Computed values

With optB88-vdW, we obtain for CaMg3Te4 (space group Pm-3m) an average volume per atom of 28.7 A^3/atom.

Calculations on hexagonal Ta3AlC2 (space group P63/mmc) with PET-MAD-S 1.6 (machine-learned potential) yield an average volume per atom of 13.1 A^3/atom. Measurements on it find a volume of 13.18 Å³/atom (293 K, diffraction).

Calculations on monoclinic ordered SnS0.25Se0.5Te0.25 (space group C2/m) with hybrid DFT (HSE06) yield an average volume per atom of 27.7 A^3/atom.

With BEEF-vdW, we obtain for Ti2WAl9 (space group Fmmm) an average volume per atom of 15.5 A^3/atom.

With rSCAN, we obtain for tetragonal B3N2P (space group I-4m2) (at 10 GPa) an average volume per atom of 7.4 A^3/atom.

Calculations on monoclinic ordered Cd0.75Hg0.25S0.75Se0.25 (space group Pm) with DFT-PBEsol yield an average volume per atom of 25.7 A^3/atom.

Calculations on orthorhombic Ga3AlNAs3 (space group Pmm2) with PET-MAD-S 1.6 (machine-learned potential) yield an average volume per atom of 19.5 A^3/atom.

Calculations on stannite Cu2CdGeSe4 (space group I-42m) (+1.6% uniaxial strain along [100]) with AM05 yield an average volume per atom of 23.6 A^3/atom.

Calculations on tetragonal Ag4CuAu3P4 (space group I-42m) with HISS yield an average volume per atom of 17.5 A^3/atom.

With DFT-PBEsol, we obtain for K3NbO4 (space group I4/mmm) an average volume per atom of 15.8 A^3/atom.

With HSE06+D3(BJ), we obtain for trigonal Sn3S2Se2Te2 (space group P3m1) an average volume per atom of 25.3 A^3/atom.

With DFT (r2SCAN), we obtain for trigonal SrSnSO6 (space group P312) an average volume per atom of 12.8 A^3/atom.

Calculations on Cd3Zn2S3Se2 (space group R3m) with DFT-PBEsol yield an average volume per atom of 23.7 A^3/atom.

Calculations on Zr2Sb2S (space group I4/mmm) with DFT (r2SCAN) yield an average volume per atom of 37.8 A^3/atom.

With DFT-PBEsol, we obtain for orthorhombic Mg2AsN3 (space group Cmc21) an average volume per atom of 12.0 A^3/atom.

Calculations on Ti2WC2Si (space group P3m1) with hybrid DFT (HSE06) yield an average volume per atom of 11.8 A^3/atom.